DFT results

Formula & Space group & System & experimental value & Theory & Result \\
\hline
Sr₃Ga₂O₆ & P2₁/c & - & - & HSEsol & E_f -2.54 eV/atom \\
NiPdSi₂ & P2₁/m & - & - & r²SCAN & density 6.86 g/cm3; energy above the convex hull of competing phases 38 meV per atom; cohesive energy (E_coh) 4.99 eV/atom; total density of states (TDOS) at E_F 0.32 per eV per atom \\
CuZn₇Ni₈O₁₆ & C2/m & - & - & r2SCAN+U & E_f -1.35 eV/atom \\
Ge₅Se₇ & C2/m & - & - & r2SCAN+rVV10 & V/N 23.2 Å3/atom \\
K₂Sn₂S₃ & I2₁3 & - & - & a fit to the RPA's screening (on r2SCAN's bands) & range-separation parameter of the model dielectric function 1.11 Å⁻¹ \\
TiTaAl₆ & P4/mmm & - & - & r²SCAN & E_f -0.40 eV/atom \\
chalcopyrite-type CuPN₂ & - & - & - & HSE06+D3 & theoretical minimum vertical gap between the valence and conduction bands 3.69 eV; density 5.45 g/cm3; energy above the convex hull of competing phases -45 meV per atom \\
Na2MgGeO4 & Pc & - & - & r²SCAN & theoretical bandgap 4.04 eV \\
Y₃Ni₁₉B₁₀ & C2/m & O interstitial defect (Oᵢ) & - & r²SCAN & interstitial oxygen binding energy 1.80 eV; relaxation volume Ω_rel of an interstitial oxygen atom 6.7 Å3; Δμ_tot of the cell upon incorporation of a single O atom 0.00 μ_B \\
Pb2GeTeSe2 & P3m1 & (11-20) surface & - & r2SCAN+rVV10 & γ_surf 0.48 J/m² \\
ZrRu₃C & Pm3̄m & compare: mixture & - & BEEF-vdW & E_f (BEEF-vdW) -0.334 eV/atom; Bayesian error estimate for the energy of formation (BEEF-vdW) 0.061 eV/atom; spread in the energy relative to the mixture of competing phases 52 meV per atom; ensemble fraction with E < E(competing-phase mixture) 45 % \\
Sc2TiO5 & Pnma & - & - & r²SCAN & V/N 11.6 Å3/atom \\
Nb2Pt & P42/mnm & - & - & r²SCAN & minimum swap energy ΔE_swap over pairs of unlike atoms 0.16 eV \\
Ag2SnSeS2 & Cmc21 & (100) surface & - & DD-RSH-CAM, as a correction to r2SCAN+rVV10 & DD-RSH-CAM ionization potential 6.07 eV; depth of the DD-RSH-CAM conduction band minimum below the vacuum level 4.59 eV \\
Ho₃ScO₆ & R3̄ & - & - & r²SCAN & Wulff shape elongation 1; equilibrium crystal shape (ECS) flatness 1.06; Wulff area fraction of the main facet family 26 %; weighted surface energy of the Wulff shape 1.47 J/m²; energy of formation for a particle 5 nanometres in size -3.767 eV/atom; sphericity (Wulff construction) 0.935 \\
white tin (Sn) & - & (101) surface & Sn (I41/amd): work function = 4.42 eV & r²SCAN & vacuum work function 4.20 eV \\
BeP2 & C2/c & - & - & HSE06 & valence-band N_v*K* at the HSE06 level 2.0; smallest eigenvalue of the HSE06 hole effective mass tensor 0.41 m_0; m_h* in the heaviest direction (HSE06) 0.46 m_0; smallest HSE06 direct gap between the top two valence bands near the band edge 0.03 eV; assured N_v*K* for holes (HSE06) 2.0; assured hole density-of-states effective mass (HSE06) 0.67 m_0 \\
Nd₃Ru₂B₂N₃ & I4/mmm & - & - & r²SCAN & density 8.16 g/cm3; energy above the convex hull of competing phases -4 meV per atom; total density of states (TDOS) at E_F 0.36 per eV per atom \\
SrMn2(PO4)2 & P-1 & - & - & harmonic phonons (r2SCAN+U, with PBEsol+U's Born charges) & r2SCAN+U frequency of the lowest zone-center optical mode (imaginary reported as negative) 45 cm⁻¹; ω_max(Γ) (r2SCAN+U, no LO-TO splitting) 1180 cm⁻¹; r2SCAN+U frequency of the lowest cell-doubling zone-boundary phonon (imaginary modes listed as negative) 30 cm⁻¹; frequency of the most unstable phonon mode from r²SCAN+U (negative, or 0 if all modes are stable) 0 cm⁻¹; highest r2SCAN+U phonon frequency 1182 cm⁻¹; mean phonon wavenumber at the r²SCAN+U level 439 cm⁻¹ \\
Ni₅Ge₂ & P6₃cm & - & - & PBEsol & density 9.14 g/cm3; energy above the convex hull of competing phases 22 meV per atom; total density of states (TDOS) at E_F 0.63 per eV per atom \\
(101̄1)-oriented Ti₄CuO₂ surface & P3̄m1 & - & - & r²SCAN & vacuum work function 3.38 eV \\
Mg2NbN3 & Cmc21 & - & - & r²SCAN & net spin moment 0.00 μB/atom \\
Cs₁₆Ag₈LaSc₇Br₄₈ & Fm3̄m & - & - & HSEsol & density 4.59 g/cm3; energy above the convex hull of competing phases 8 meV per atom \\
(110)-oriented chalcopyrite BeGeAs₂ surface & - & - & - & r2SCAN+rVV10 & E_vac − E_CBM (semilocal DFT) 4.32 eV; IE (semilocal DFT) 5.19 eV \\